Computed values

CdSb2Br2 (R-3m) by HSE06 hybrid DFT -> theoretical least direct gap 1.31 eV
TlBaLaSi3O9 (P-1) by r2SCAN meta-GGA -> net magnetic moment 0.00 μB per atom
ScInS2 (scandium indium sulfide) (R-3m) by HSE06 with spin-orbit coupling where it matters, over all directions -> mean electron effective mass 0.69 electron masses
MgTi(BO3)2 (R-3), temperature: 300 by Boltzmann equation in r2SCAN+U -> mean lattice thermal conductivity at 300 K by the Boltzmann equation in r2SCAN+U 13.65 W/(m K), lattice thermal conductivity in its worst direction at 300 K by the Boltzmann equation in r2SCAN+U 10.20 W/(m K), ratio of the best direction's lattice thermal conductivity to the worst's at 300 K by the Boltzmann equation in r2SCAN+U 1.51, mean width of the phonons, as a share of their frequency, at 300 K by the Boltzmann equation in r2SCAN+U 0.95 %, share of the lattice thermal conductivity that is tunnelling between modes at 300 K by the Boltzmann equation in r2SCAN+U 2.47 %
ordered In0.2Al0.8N (P2_1), temperature: 300, grain: 20, mass of: In, mass: 27.0 by Boltzmann equation in the hybrid HSE06, with In's mass set to 27 -> mean lattice thermal conductivity at 300 K by the Boltzmann equation in HSE06, with one element's mass changed 142.82 W/(m K), lattice thermal conductivity in its best direction at 300 K by the Boltzmann equation in HSE06, with one element's mass changed 151.43 W/(m K), lattice thermal conductivity in its worst direction at 300 K by the Boltzmann equation in HSE06, with one element's mass changed 136.75 W/(m K), ratio of the best direction's lattice thermal conductivity to the worst's at 300 K by the Boltzmann equation in HSE06, with one element's mass changed 1.11, mean lattice thermal conductivity with one isotope of each element at 300 K by the Boltzmann equation in HSE06, with one element's mass changed 143.00 W/(m K), mean width of the phonons, as a share of their frequency, at 300 K by the Boltzmann equation in HSE06, with one element's mass changed 0.20 %
LiBeSb (lithium beryllium antimonide) (F-43m) by r2SCAN+rVV10 -> volume 16.8 Å³ per atom [experimental value: LiBeSb (P63mc): volume 16.78 Å³/atom (diffraction)]
Co2Si3Se3 (R-3) by Meep, on r2SCAN+rVV10 with the gap of HSE06 -> wire grid's extinction ratio at 365 nm 48.3 dB, wire grid's transmittance at 365 nm 52 %
MgIn2GeN4 (I-4) by r2SCAN+rVV10 -> density 5.92 g/cm³, energy above competing phases 35 meV/atom, cohesive energy 4.23 eV/atom
Ruddlesden–Popper Sr3V2O7 (I4/mmm) by r2SCAN+U -> bulk modulus 144 GPa
NaB3C (Pnma) by a fit to the RPA's screening (on r2SCAN's bands) -> inverse range of the screening 1.38 Å⁻¹
LuYCo4 intermetallic (Immm) by r2SCAN meta-GGA -> density 8.10 g/cm³, energy above competing phases 50 meV/atom, cohesive energy 4.68 eV/atom, states at Fermi level 0.27 per eV per atom
Ti5Be2B8 (titanium beryllium boride) (Cmmm) by r2SCAN meta-GGA -> formation energy -0.90 eV per atom
RuOsSi4 (ruthenium osmium silicide) (Cmce), carriers: holes by a model fitted to full electron-phonon transport (PBEsol, on bands fitted to HSE06's) -> best power factor with holes, as a mean over directions, by a model fitted to full matrix elements 12 μW/(cm K²)
LiLu4MgPt4Bi5 (P3m1) by r2SCAN meta-GGA -> net magnetic moment 0.00 μB per atom
BiSb2As (R3m) by r2SCAN+rVV10 -> bulk modulus 40 GPa
Y3S4 (yttrium sulfide) (Pm-3m) by r2SCAN, from the Fermi surface -> mean plasma frequency 3.87 eV
Sb12SiO20 (I23) by r2SCANh -> electronic permittivity 5.32, lowest optical vibration at Γ -62 cm⁻¹, highest vibration at Γ, with the longitudinal shift 865 cm⁻¹
chalcopyrite BeSiP2, pair: Be Si by a learned potential -> cost of the cheapest exchange of two atoms by a learned potential, in cells that it relaxed and DFT didn't 1.33 eV, height of the lowest other order in the smallest cells, or in any if it lies clearly below the crystal, by a learned potential, in cells that it relaxed and DFT didn't 6 meV per atom
CaLaY2Te4 (P4/mmm) by DFT (PBEsol) -> formation energy -1.47 eV per atom
HgS (mercury sulfide) (Pnma), temperature: 900, bands: hse06, carriers: electrons, doping: 19 by r2SCAN's bands fitted to HSE06's (with spin-orbit coupling) -> band gap of the bands used, in HSE06 with spin-orbit coupling 2.34 eV
GaSb-I by HSEsol -> net magnetic moment 0.00 μB per atom
K2SrSnSeS3 (Cc) by r2SCAN meta-GGA -> net magnetic moment 0.00 μB per atom
CsSr2LaNi8P8 (P4/nmm) by r2SCAN meta-GGA -> spin polarisation of the current, negative for the minority spin 0.00 %, lowest plasma frequency of any direction 0.19 eV, highest plasma frequency of any direction 4.99 eV, resistivity times mean free path 14.1 10⁻¹⁶ Ω m², resistivity times mean free path, along the best axis 9.4 10⁻¹⁶ Ω m², root-mean-square Fermi velocity 4.39 10⁵ m/s
RuOs3Si4 (ruthenium osmium silicide) (Im-3m), (211) surface plane by r2SCAN meta-GGA -> surface energy 2.20 J/m²